At the HSE level, CoMo3 (No. 223) (lattice parameters set to Mo3Al values) (remark: doubtful; without LO-TO splitting) shows a highest zone-center phonon frequency of 246 cm-1.
According to r2SCAN+D3(BJ), SnCl4 (C2/c) (at 3 GPa) has a lattice constant a of 11.30 Å, a lattice constant b of 4.986 Å, a lattice constant c of 9.910 Å, a density of 3.455 g/cm³, a mean distance to the nearest neighbour of 2.290 Å and a mean distance from the Sn site to its 4 nearest neighbours of 2.290 Å.
According to r²SCAN, Ga2Pd3Ba (No. 191) has a lowest optical phonon at the zone centre (negative if imaginary) of 35.92 cm⁻¹.
At the r²SCAN level, PtPdF6 (No. 148) shows a lattice constant a of 5.033 Å, a lattice constant c of 14.49 Å, a density of 6.512 g/cm³, a mean distance to the nearest neighbour of 1.988 Å, a shortest distance from F to its first shell of neighbours of 1.971 Å and a longest distance from F to its first shell of neighbours of 2.107 Å. In the lab, it shows a = 5.038, c = 14.316 Å (single crystal, X-ray diffraction).
At the HSE level, Ta2TiC3 (No. 71) (lattice parameters set to HfTa2C3 values) shows a density of states within about 0.2 eV of the Fermi level of 0.264 states/eV per atom.
At the HSE level, KCuC2 (P42/mmc) shows a computed band gap of 3.3 eV.
According to HSE, LaYBi2 (R-3m) (-1% biaxial strain in the (10-10) plane) has a volume of 33 Å³/atom.
According to r2SCAN+rVV10, VHf2Se4Te2 (No. 156) (remark: without LO-TO splitting) has a highest zone-center phonon frequency of 249 cm-1.
According to HSE, Al7As5Sb2 (No. 160) (at 3 GPa) has a change in volume of -3.952 %.
According to GGA-PBEsol, RbKPdBr2Cl2 (P2/m) has a mean electron effective mass of 0.84 m_e.
According to TASK, Ba3Br2Cl4 (Amm2) has a mean electron effective mass of 0.74 m_e.
According to r2SCAN+D3(BJ)-ATM, LuKO2 (No. 194) has a lowest optical phonon at the zone centre (negative if imaginary) of 43.41 cm⁻¹, a mean electronic relative permittivity of 3.441, a long-wavelength refractive index (mean over directions) of 1.855 and a birefringence (extraordinary less ordinary index) of -0.140.